Compound & Symmetry & Functional & Phonon-corrected volume V at 300 K from the r2SCAN meta-GGA [Å³ per atom] & measured \\
\hline
alpha-Bi2O3 & P21/c & r²SCAN, at 300 K with vibrations & 16.84 & volume = 16.47 Å³/atom (diffraction) \\